## Al3FeCo2Ni2 (I4mm)
DFT (PBE) results
net moment: 0.62 μB/atom

## tetragonal TiO2 (P42/nmc)
PBE0 results
calculated band gap: 4.74 eV
observed: TiO2 (phase not stated): band gap 3.0 eV (298 K)

## cubic perovskite LaMnO3, P = 9 GPa
DFT (PBE) results
lattice constant a: 3.840 Å
density: 7.090 g/cm³
mean distance to the nearest neighbour: 2.079 Å
shortest distance from O to its first shell of neighbours: 1.920 Å
longest distance from O to its first shell of neighbours: 1.920 Å
change in volume: -4.698 %
observed: LaMnO3 (Pnma) at ambient pressure: density 6.84 g/cm³

## orthorhombic Sn2GeSiO8 (Imm2), (001) plane strained biaxially by -3.6%
SevenNet-l3i5+D3(BJ) (machine-learned potential) results
energy relative to the unstrained cell: 26.75 meV/atom
mean in-plane stress, positive in tension: -11.55 GPa

## rhombohedral As8Te9 (R-3m), (0001) plane strained biaxially by -0.5%
PBE+D3(BJ) results
volume: 26.0 Å³/atom

## monoclinic TiCl4 (C2/c)
hybrid DFT (HSE06) results
calculated smallest direct gap: 3.750 eV

## Al2O3 (Cmc21)
DFT (PBEsol) results
lowest optical phonon at the zone centre (negative if imaginary): 153.1 cm⁻¹
mean electronic relative permittivity: 2.580
observed: Al2O3 (amorphous): electronic permittivity 3.2

## tetragonal Co2Ag (I4/mcm)
DFT (PBE) results
density of states within about 0.2 eV of the Fermi level: 0.910 states/eV per atom
spin polarisation near the Fermi level: -65.51 %
largest spin moment on one atom: 1.746 μB

## hexagonal TiMo3Se8 (P-6m2)
rev-vdW-DF2 results
density: 6.439 g/cm³
mean distance to the nearest neighbour: 2.545 Å
lattice constant a: 3.342 Å
lattice constant c: 25.80 Å
mean distance from the Ti site to its 6 nearest neighbours: 2.540 Å

## tetragonal CsInHf2O6 (P4/mmm), P = 9 GPa
MACE-MPA-0 (machine-learned potential) results
remark: without LO-TO splitting
top optical phonon: 795 cm-1

## La2Pt3Pd3 (P-4m2), +2% biaxial strain in the (100) plane
PET-OMAD-S (machine-learned potential) results
remark: doubtful
volume: 18.7 Å³/atom

## MnPtNi6 (P4/mmm)
DFT-LDA results
net moment: 0.70 μB/atom

## Li4ZrO4 (Cmcm)
DFT (PBEsol) results
mean electron mass: 0.70 m_e

## hexagonal Sc3Fe2CoSn3 (P-62m)
DFT (PBE) results
net moment: 0.33 μB/atom

## monoclinic ScGa2In3N6 (C2/m)
mBJ results
hole mass (harmonic mean over directions): 0.694 m_e

## BaCrSb2 (I4/mmm)
DFT (PBEsol) results
lattice constant a: 4.322 Å
lattice constant c: 24.64 Å
density: 6.248 g/cm³
mean distance to the nearest neighbour: 2.986 Å
shortest distance from Ba to its first shell of neighbours: 3.491 Å
longest distance from Ba to its first shell of neighbours: 4.322 Å

## trigonal Hg2Mg4Se5Te (P3m1)
DFT (r2SCAN) results
energy of formation: -1.01 eV/atom

## tetragonal GeBiAsTe4 (I-4m2)
DFT (PBEsol) results
density: 6.959 g/cm³
mean distance to the nearest neighbour: 2.930 Å
lattice constant a: 5.967 Å
lattice constant c: 11.62 Å
mean distance from the As site to its 6 nearest neighbours: 2.950 Å

## trigonal HgSiNP (P3m1), uniaxially strained by +1.5% along [11-20]
DFT (PBE) results
mean transverse strain: -0.359 %

## monoclinic Ge3Si5 (Cm), uniaxially strained by +1.5% along [100]
PBE0@PBE results
calculated smallest direct gap: 1.960 eV

## monoclinic Ba2CaB2O6 (C2/m), (001) plane strained biaxially by -2%
DFT (PBEsol) results
energy relative to the unstrained cell: 7.484 meV/atom
mean in-plane stress, positive in tension: -4.284 GPa

## rhombohedral Y3Sc4N7 (R-3m), R-3m ordered phase, 14% dissimilar pairs
DFT (r2SCAN) results
calculated band gap: 0.33 eV

## Fe (I4/mmm), +0.8% biaxial strain in the (001) plane
EAM (force field) results
remark: doubtful: it relaxed to a cell whose proportions differ from the given one's by over 8%
volume: 11.9 Å³/atom
observed: unstrained Fe (Im-3m): volume 11.84 Å³/atom (diffraction)

## orthorhombic LuFePt (Imma)
PET-OMat-S (machine-learned potential) results
energy of formation: -0.74 eV/atom